{"formula": "Ba2STe", "sg": "R3m", "xc": "MS2", "structural energy difference relative to the R-3m form [meV per atom]": 55.16}
{"formula": "AgAcPH", "sg": "No. 129", "case": "sheared by +1.2% between the [100] and [001] axes", "xc": "HSE06", "calculated E_gap [eV]": 0.51}
{"formula": "marcasite iron(II) disulfide", "sg": "No. 58", "case": "P = 4 GPa", "xc": "PBEsol", "remark": "without LO-TO splitting", "highest phonon wavenumber at q = 0 (without LO–TO splitting) [cm^-1]": 497, "experiment": "FeS2 (Pnnm) at ambient pressure: highest zone-centre phonon 455 cm⁻¹ (Raman scattering)"}
{"formula": "La2PdSi3", "sg": "No. 25", "case": "ε_biax = +2% in the (001) plane", "xc": "PBEsol", "DOS within ~0.2 eV of E_F [states/eV per atom]": 0.438, "energy relative to the unstrained structure [meV per atom]": 8.437, "mean in-plane stress (negative in compression) [GPa]": 3.114}
{"formula": "CsAgHfF6", "sg": "P312", "xc": "LDA", "formation energy [eV per atom]": -3.26}
{"formula": "ScAuO2", "sg": "R-3m", "case": "+3% biaxial strain in the (0001) plane, other dimensions held", "xc": "SCAN+rVV10", "energy relative to the unstrained structure [meV per atom]": 20.03, "mean in-plane stress (negative in compression) [GPa]": 7.965}
{"formula": "Zn4HgS5", "sg": "R3m", "xc": "GW (G0W0@r2SCAN)", "calculated E_gap [eV]": 1.93}
{"formula": "Sr3Sc2O5Te", "sg": "P4/mmm", "xc": "PBEsol", "conduction-band effective mass [m₀]": 0.46}
{"formula": "ScZrNi2", "sg": "No. 123", "xc": "r2SCAN+rVV10", "formation energy [eV per atom]": -0.41}
{"formula": "La3Ge", "sg": "I4/mmm", "case": "on the lattice of La3Sn", "xc": "r²SCAN", "product of resistivity and electron mean free path along the c direction [10⁻¹⁶ Ω m²]": 15.46}
{"formula": "TiRh2", "sg": "No. 65", "xc": "GAM", "DOS within ~0.2 eV of E_F [states/eV per atom]": 0.761}
{"formula": "Sr2YFeO6", "sg": "Fm-3m", "xc": "r²SCAN", "remark": "not the ground state", "formation energy [eV per atom]": -2.73}